Calculated properties

r2SCAN+rVV10 run on Rh2InGe (P2_1/c) finished: formation energy = -0.47 eV per atom
DFT (PBEsol) run on Y2BC2 (I4/mmm), (110) surface finished: E_surf = 1.22 J/m²
r2SCAN meta-GGA run on Ag2HgGeS4 (Pc) finished: r2SCAN λep at a hole doping of 0.1 h⁺/atom = 0.59, r2SCAN ωln for hole doping of 0.1 per atom = 7.5 meV, anisotropic Tc at a doping of 0.1 holes per atom (r2SCAN) = 1.7 K, superconducting Tc at 0.1 holes/atom (r2SCAN) = 1.5 K
TASK run on BaAu2S2 (I4_1/amd) finished: theoretical offset of the lowest direct gap above the band gap from the TASK meta-GGA = 0.00 eV
vdW-DF3-opt2 run on Sc3Te4 (R3m) finished: formation energy = -1.20 eV per atom
r2SCAN meta-GGA run on Hf2Ta2Rh (I4/mmm) finished: crystal density = 14.91 g cm⁻³, energy relative to the most stable decomposition products = 18 meV atom⁻¹, cohesive energy (E_coh) = 7.19 eV per atom, electronic DOS g(EF) = 0.93 per eV per atom
r2SCAN meta-GGA run on Y3NiZn3Ge2(11-21) surface (P-62m), treated as non-magnetic finished: E_surf = 1.29 J/m²
r2SCAN with the coupling to phonons run on La5As4S (Immm) finished: linear specific heat coefficient γel (r2SCAN, incl. any SOC correction) = 6.41 mJ/(mol K²)
HSE06 hybrid DFT run on CuGa2AsTe2 (I-4m2) finished: theoretical Eg^dir = 0.85 eV, crystal density = 5.68 g cm⁻³, energy relative to the most stable decomposition products = 17 meV atom⁻¹
r2SCAN meta-GGA run on Li3MgAu2(01-11) surface (P-3m1) finished: E_vac − EF = 3.01 eV
r2SCAN meta-GGA run on Hf4GaGe (I422) finished: net spin moment = 0.00 μB per atom
r2SCAN meta-GGA run on Ni5BeB2 (I4/mcm) finished: ρ(300 K) for 8 nm × 8 nm wire (r2SCAN, SOC-corrected where applicable) = 33.4 μΩ-cm, Drude scattering time τ at 300 K = 16.0 fs, r2SCAN Ziman electron-phonon resistivity at 77 K, SOC-corrected where applicable = 3.32 μΩ-cm, r2SCAN plasma frequency = 3.44 eV, temperature coefficient of the phonon-limited resistivity at 300 K (r2SCAN, with any spin-orbit correction) = 0.399 % per K, r2SCAN electrical resistivity anisotropy ratio (max/min, including any SOC correction) = 1.16
r2SCAN+U run on PbCr2TeO8 (Cmmm) (remark: without scattering by spins) finished: lattice thermal conductivity along the a axis at 300 K from the Boltzmann transport equation with r2SCAN+U = 21.06 W m-1 K-1, b-axis lattice thermal conductivity κl at T = 300 K from Boltzmann transport theory at the r²SCAN+U level = 17.50 W m-1 K-1, lattice thermal conductivity along the c axis at 300 K (BTE, r2SCAN+U) = 25.61 W m-1 K-1, maximum directional κL at 300 K from the r2SCAN+U phonon Boltzmann transport equation = 25.61 W m-1 K-1, average κL at 300 K without isotope scattering (r2SCAN+U, phonon BTE) = 21.67 W m-1 K-1
the bands' velocities (r2SCAN, with PBEsol's spin-orbit correction) run on CaIrSn2 (Cmcm) finished: r2SCAN plasma frequency = 3.72 eV
Boltzmann equation in r2SCAN run on LiTaTeO6 (P-31c), temperature: 300 finished: average lattice thermal conductivity at 300 K (r2SCAN) = 12.7 W m-1 K-1, minimum over directions of the lattice thermal conductivity κl at 300 K from r2SCAN Boltzmann transport = 10.30 W m-1 K-1, κL anisotropy (max/min) at 300 K from the r²SCAN phonon BTE = 1.69, mean relative phonon linewidth at 300 K (BTE, r2SCAN) = 1.55 %, relative coherence contribution to the lattice thermal conductivity at 300 K (BTE, r2SCAN) = 3.35 %
r2SCAN+rVV10 run on CuInGeS4 (I-4) finished: bulk modulus B0 = 46 GPa
Meep, on r2SCAN run on Ba (Im-3m) finished: extinction ratio of the wire-grid polariser at a wavelength of 193 nm = -10.0 dB, wire grid polarizer transmission (193 nm) = 4 %
r2SCAN meta-GGA run on YTi2N3 (I4/mmm) finished: formation energy = -1.72 eV per atom
Boltzmann equation in the hybrid HSE06, with P's mass set to 75 run on Cd2Si2As3P (C2), temperature: 300, mass of: P, mass: 75.0 finished: κC/(κP + κC) at T = 300 K (phonon BTE, HSE06, mass substitution on one element) = 0.94 %, HSE06-BTE ratio of four-phonon to total scattering for heat-conducting modes at T = 300 K, with the mass of one atomic species altered = 12.0 %, Λ50% of κL accumulation (300 K, BTE, HSE06, one element's mass changed) = 261.1 nm, lattice thermal conductivity along the a axis at 300 K from the Boltzmann transport equation using HSE06, with the mass of one element altered = 8.08 W m-1 K-1, κph,b (300 K, HSE06 BTE, modified mass for one atomic species) = 8.89 W m-1 K-1, c-axis κL at 300 K (HSE06, phonon BTE, one element's mass modified) = 9.36 W m-1 K-1
r2SCAN+U run on Li5Ti2V3O10 (P-1) finished: MFP above which phonons contribute half of κL at 300 K from the Boltzmann transport equation with r²SCAN+U = 28.4 nm, r2SCAN+U four-phonon scattering fraction for heat-carrying modes at 300 K = 8.09 %
r2SCAN meta-GGA run on monoclinic Gd2O3 finished: bulk modulus B0 = 146 GPa; vs experiment: bulk modulus = 147 GPa (powder, pressure-volume equation of state)
HSE06 hybrid DFT run on SrO3 (Aea2) finished: theoretical VBM–CBM gap = 4.40 eV
Meep, on r2SCAN+rVV10 run on Ba2LaRh (P4/nmm) finished: extinction ratio of the wire-grid polariser at a wavelength of 248 nm = 11.5 dB, wire grid polarizer transmission (248 nm) = 36 %
r2SCAN, of the electrons alone, at long wavelengths run on Ag2MgSiS4 (Pc) finished: birefringence = 0.070, index of refraction = 2.284
r2SCAN meta-GGA run on Ti2ZnAl (P4/mmm) finished: energy relative to the most stable decomposition products = -9 meV atom⁻¹, cohesive energy (E_coh) = 3.97 eV per atom, electronic DOS g(EF) = 0.28 per eV per atom
r2SCAN+U, with PBEsol+U's ε∞ run on β-FeMoO4 (C2/m) finished: highest Γ-point phonon frequency including LO–TO splitting = 985 1/cm, maximum refractive index n over all polarization directions = 2.16
HSE06 hybrid DFT run on AgSnF6 (P-1) finished: Δn at 193 nm (HSE06 bands) = 0.276, refractive index n at 193 nm from the HSE06 band structure = 1.41
r2SCAN meta-GGA run on Zn2GeS4 (I-42m) finished: net spin moment = 0.00 μB per atom
r2SCAN meta-GGA run on AgPtO2(10-1) surface (P2/m) (remark: may be polar) finished: E_surf = 0.77 J/m²
r2SCAN meta-GGA run on Ni4Sb3Te5 (R3) finished: electron-phonon resistivity at 300 K = 32.9 μΩ-cm
a learned potential, in random cells that it relaxed and DFT didn't run on Cu3AsSe2S2 (C2), pair: S Se finished: ordering energy ΔE_ord from a machine-learned interatomic potential, in cells optimised with that potential and not with DFT = 3 meV atom⁻¹
r2SCAN meta-GGA run on Sc3InS6 (R3) finished: largest eigenvalue of κ_lat (r2SCAN, phonon BTE, T = 300 K) = 3.12 W m-1 K-1, ratio of polycrystalline to single-crystal lattice thermal conductivity for 50 nm grains at 300 K in r2SCAN = 56.1 %